Computed values

Crystal; Space group; System; Functional; Remark; Result; experiment
La2PtZn; Amm2; -; GGA-PBEsol; without LO-TO splitting; highest optical phonon frequency at Γ 166 1/cm; -
CsMg3ZnPAs2; Pmm2; -; SCAN0; -; calculated energy gap 2.7 eV; -
lautite (CuAsS); Pnma; -; GGA-PBEsol; -; formation enthalpy -0.2 eV per atom; formation enthalpy -64.11 kJ/mol, or -0.2215 eV/atom (298 K, EMF with Cu+ solid electrolyte)
SbGaS3; R3c; -; HSE; -; calculated energy gap 1.1 eV; -
BaSr2NiSi2O8; P-3m1; -; r²SCAN; -; maximum local spin moment 1.739 μ_B; -
Sc3MnIn2; P4/mmm; -; MACE-MPA-0 (machine-learned potential); without LO-TO splitting; highest optical phonon frequency at Γ 201 1/cm; -
SrYNO; P4/mmm; -; BLYP; -; mh* (harmonic average over directions) 0.353 m_0; -
Li2BaCaAs2; P-3m1; -; MACE-MPA-0 (machine-learned potential); -; bulk modulus K 41 GPa; -
InAl2N3; Imm2; biaxially strained by -0.5% in the (010) plane; HSEsol; -; calculated min. direct gap 2.965 eV; -
ScNi2Si2; I4/mmm; -; optPBE-vdW; -; formation enthalpy -0.7 eV per atom; -
Co2NiGa; F-43m; -; r²SCAN+rVV10; -; "DOS near EF (about ±0.2 eV) 1.134 states/eV per atom; Fermi-surface average of vF 2.762 10⁵ m/s; degree of spin polarisation around EF -71.26 %; maximum local spin moment 2.048 μ_B"; -
In2TaNbO8; P2; biaxially strained by +1.5% in the (010) plane; GGA-PBEsol; -; calculated min. direct gap 3.429 eV; -
Nb2Co2GaSb; I-42d; -; vdW-DF2; -; mean atomic volume 18 Å3/atom; -
Sr2Au; Pnnm; biaxially strained by -1.2% in the (010) plane; PET-MAD-S 1.6 (machine-learned potential); -; min. optical phonon freq. at Γ (imag. as negative) 29.43 1/cm; -
Al3PAs2; Imm2; -; GGA-PBEsol; -; bulk modulus K 77 GPa; -
Fe2CoIr6; P-31m; -; HISS; -; calculated energy gap 0.0 eV; -
CoSnCl5F; P1; -; HISS; -; maximum local spin moment 2.716 μ_B; -
MgCN2; P63/mmc; -; HSE; -; calculated energy gap 5.0 eV; -
YScO4; Cm; biaxially strained by +2% in the (010) plane; r²SCAN; -; mean atomic volume 12 Å3/atom; -
Cs5AgCl4; I4/mmm; -1.6% uniaxial strain along [001]; r²SCAN+SOC; -; mean atomic volume 44 Å3/atom; -
MgZrIrCo; F-43m; biaxially strained by +1.5% in the (110) plane; r²SCAN; -; "DOS near EF (about ±0.2 eV) 0.277 states/eV per atom; Fermi-surface average of vF 3.265 10⁵ m/s; energy difference ΔE with respect to the unstrained lattice 6.619 meV/atom; average in-plane stress (tensile positive) 4.329 GPa"; -
La3AuGa2; P4/mmm; biaxially strained by -0.75% in the (001) plane; r²SCAN; without LO-TO splitting; highest optical phonon frequency at Γ 135 1/cm; -
TaRhIr2; P4/mmm; in the unit cell of TaRhNi2; r²SCAN; -; "average nearest-neighbor distance 2.614 Å; average of the 12 shortest interatomic distances from the Ir site 2.633 Å"; -
Nb3CrC4; Pm-3m; -; r²SCAN; -; "DOS near EF (about ±0.4 eV) 0.308 states/eV per atom; degree of spin polarisation around EF -1.87 %; ω_max(Γ) of the simulation cell 610.2 1/cm; maximum local spin moment 2.350 μ_B"; -
ZnHfO3; R-3; -; AK13; doubtful; mh* (harmonic average over directions) 1.815 m_0; -
Pd2Zn3; P-3m1; -; PET-OMat-S (machine-learned potential); -; "Hill shear modulus 27.79 GPa; Young's modulus (Voigt–Reuss–Hill average) 76.47 GPa; single-crystal elastic constant C11 147.6 GPa; single-crystal elastic constant C12 80.35 GPa; single-crystal elastic constant C13 68.95 GPa; single-crystal elastic constant C33 194.1 GPa"; -
Pb2Hg2Se3Te; P3m1; -; r²SCAN+rVV10; -; mh* (harmonic average over directions) 0.523 m_0; -
FrCdCl3; Pm-3m; shear strain of +2.25% between the [110] and [001] directions; HSE; -; calculated energy gap 3.1 eV; -
HfTa2Ru3; P4/mmm; -; DFT-LDA; -; DOS near EF (about ±0.2 eV) 1.121 states/eV per atom; -
rhombohedral Bi2Se3; R-3m; -4.5% uniaxial strain along [0001]; rVV10; without LO-TO splitting; highest optical phonon frequency at Γ 168 1/cm; unstrained Bi2Se3 (rhombohedral alpha, R-3m): highest zone-centre phonon 172 cm⁻¹ (single crystal, Raman spectroscopy)
Hf4InC2As; P-6m2; -; GGA-PBEsol; -; room-temperature resistivity 22 μΩ-cm; -
ScRuRhGa; F-43m; -; HSE; without LO-TO splitting; highest optical phonon frequency at Γ 254 1/cm; -